Q: What does r²SCAN give for ordered MgSn0.5Ge0.5N2 [Pmn21, No. 31]?
A: The static dielectric constant is 9.2.

Q: What does MACE-MPA-0 (machine-learned potential) give for HK2RbTe [P4/mmm, No. 123]?
A: The volume is 32.1 Å³/atom.

Q: What does HSE06 give for TaZrC [P3m1]?
A: The density of states within about 0.2 eV of the Fermi level is 0.875 states/eV per atom and the mean Fermi velocity is 3.091 10⁵ m/s.

Task: estimate the r²SCAN result for AsF5K2O [I4mm, No. 107].
Answer: density 3.173 g/cm³, mean distance to the nearest neighbour 2.004 Å, lattice constant a 5.635 Å, lattice constant c 8.705 Å and mean distance from K to its 12 nearest neighbours 2.923 Å

Task: estimate the PET-MAD-S 1.6 (machine-learned potential) result for ordered GeS0.4Se0.4Te0.2 [R3m, No. 160].
Answer: elastic constant C44 34.08 GPa, Poisson's ratio (Hill average) 0.218, longitudinal speed of sound in a polycrystal 3.477 km/s, transverse speed of sound in a polycrystal 2.088 km/s and elastic Debye temperature 240.0 K

Q: What does TM give for F5KRbSc [Pmmm, No. 47]?
A: The formation energy is -3.44 eV/atom.

Q: What does r²SCAN give for MnNbRuTi [Cmm2, No. 35]?
A: The density of states within about 0.4 eV of the Fermi level is 0.311 states/eV per atom.

Task: estimate the AM05 result for CdGeN2 [R-3m, No. 166].
Answer: lowest optical phonon at the zone centre (negative if imaginary) 77.39 cm⁻¹

Q: What does sX-LDA give for C2SiTi [R3m, No. 160] (uniaxial strain ∥ [0001]: -1%)?
A: The theoretical smallest direct gap is 1.986 eV.

Q: What does r²SCAN give for ordered K0.5Na0.5TlI2 [P2/m, No. 10] (remark: without LO-TO splitting)?
A: The highest zone-center phonon frequency is 126 cm-1.

Task: estimate the HSE06 result for NaRhS2 [R-3m].
Answer: theoretical band gap 2.12 eV

Q: What does r²SCAN give for SrP [C2/m]?
A: The volume is 26.6 Å³/atom.
When SrP (P-62m) is measured, the volume is 28.14 Å³/atom (diffraction).